Task: estimate the DFT (LDA) result for hexagonal NbWMo2S8 in No. 187 (at 1.5 GPa).
Answer: density of states within about 0.4 eV of the Fermi energy 0.185 states/eV per atom

Q: What does PET-MAD-S 1.6 (machine-learned potential) give for Hf2Zr2CN3 in R-3m?
A: The E_form is -1.79 eV/atom.

Task: estimate the PET-OMat-S (machine-learned potential) result for cubic LiCo3C in No. 221.
Answer: lowest zone-center optical phonon frequency (negative if imaginary) 127.5 cm⁻¹

Q: What does AM05 give for tetragonal PbZnSSe in No. 123?
A: The cell volume per atom is 22.5 Å³ per atom.

Task: estimate the DFT (PBE) result for NiAs-type molybdenum mononitride (at 2.5 GPa) (remark: without LO-TO splitting).
Answer: top zone-centre optical mode 614 cm⁻¹

Task: estimate the DFT (LDA) result for hexagonal TiSiC2 in No. 186 (on the lattice of NbSiC2).
Answer: computed direct band gap 1.084 eV

In experiments on Al3GaO6 (alloy, R-3c), the band gap is 7.88 eV (film, XPS energy-loss onset).
Task: estimate the DFT (PBEsol) result for Al3GaO6 in Cm (-3% biaxial strain in the (010) plane).
Answer: computed bandgap 4.18 eV

Task: estimate the DFT (PBEsol) result for orthorhombic Mn2GaB2 in No. 65.
Answer: cell volume per atom 8.9 Å³ per atom

Q: What does DFT (PBE) give for trigonal BeZnO2 in No. 156?
A: The cell volume per atom is 9.6 Å³ per atom.

Q: What does MACE-MPA-0 (machine-learned potential) give for monoclinic zinc metasilicate (ZnSiO3) in No. 12?
A: The arithmetic mean of the Voigt and Reuss shear moduli is 101.4 GPa and the aggregate Young's modulus Y (VRH) is 251.6 GPa.

Q: What does PBE+D3(BJ) give for monoclinic vanadium oxytrifluoride (VOF3) in No. 14?
A: The hole eff. mass (directional harmonic avg.) is 6.512 m₀.

Task: estimate the DFT (r2SCAN) result for BaCaZr2O6 in P4/mmm (remark: doubtful).
Answer: hole eff. mass (directional harmonic avg.) 1.297 m₀

Task: estimate the PBE0@PBE result for rhombohedral SnHfO3 in No. 148.
Answer: computed direct band gap 4.899 eV

Q: What does DFT (LDA) give for hexagonal SrLa in No. 187?
A: The density of states within about 0.2 eV of the Fermi energy is 1.674 states/eV per atom, the mean Fermi velocity ⟨vF⟩ is 2.346 10⁵ m/s and the relative energy vs. the Cmmm polymorph is -24.22 meV/atom.

Q: What does PBE+D3(BJ) give for trigonal Te in P3121 (-2.4% biaxial strain in the (0001) plane)?
A: The lowest zone-center optical phonon frequency (negative if imaginary) is 80.48 cm⁻¹.

Task: estimate the DFT (PBEsol) result for RuNiSi4 in P4/mmm.
Answer: density of states within about 0.2 eV of the Fermi energy 0.354 states/eV per atom, arithmetic mean of the Voigt and Reuss shear moduli 48.74 GPa, aggregate Young's modulus Y (VRH) 133.4 GPa, elastic stiffness coefficient c11 223.1 GPa, elastic stiffness coefficient c12 120.6 GPa and elastic stiffness coefficient c13 155.2 GPa

Q: What does HSEsol give for tetragonal bismuth oxysulfide (Bi2O2S) in No. 139?
A: The computed direct band gap is 2.282 eV.

Q: What does CHGNet 0.3.0+D3(BJ) (machine-learned potential) give for tetragonal BaCaTi2O6 in No. 123 (+3% biaxial strain in the (001) plane)?
A: The cell volume per atom is 12.7 Å³ per atom.

Task: estimate the rigid-ion Morse (force field) result for tetragonal Ca2TiSiO6 in No. 123 (+1% uniaxial strain along [110]).
Answer: energy relative to the unstrained structure 0.930 meV/atom and uniaxial stress σ (positive in tension) 2.819 GPa

Q: What does PET-MAD-S 1.6 (machine-learned potential) give for tetragonal TiTa2Nb2Ru5 in No. 123 (-1.5% biaxial strain in the (001) plane)?
A: The energy relative to the unstrained structure is 2.145 meV/atom and the mean in-plane stress (negative in compression) is -1.250 GPa.

Experiment gives unstrained TiO2 (phase not stated) a refractive index of 2.7 (in the visible). Experiment gives unstrained TiO2 (rutile, P42/mnm) an electronic permittivity of 7.37 (weighted mean over directions).
Q: What does DFT (PBEsol) give for hexagonal titanium dioxide (TiO2) in No. 180 (-3% biaxial strain in the (11-20) plane)?
A: The lowest zone-center optical phonon frequency (negative if imaginary) is -69.35 cm⁻¹, the mean clamped-ion dielectric constant is 3.673 and the direction-averaged n(0) is 1.917.

When YNiO3 (monoclinic perovskite, P21/c) is measured, the ordered moment is 1.4 μB (for Ni, Ni2+ site of charge-disproportionated structure).
Q: What does DFT (r2SCAN) give for orthorhombic yttrium nickelate?
A: The maximum local spin moment is 0.990 μB.

Task: estimate the DFT (PBE) result for orthorhombic PtPdSi2 in No. 26 (+2.4% biaxial strain in the (010) plane).
Answer: a-axis lattice constant 3.642 Å, lattice parameter b 5.945 Å, unit cell dimension c 5.759 Å, density 9.524 g cm⁻³, mean distance to the closest neighbouring atom 2.455 Å and minimum first-shell distance around Pd 2.468 Å

Task: estimate the DFT (PBE) result for rhombohedral Na2TiWO6 in No. 146 (-1.5% uniaxial strain along [11-20], other dimensions held).
Answer: energy relative to the unstrained structure 2.000 meV/atom and uniaxial stress σ (positive in tension) -3.311 GPa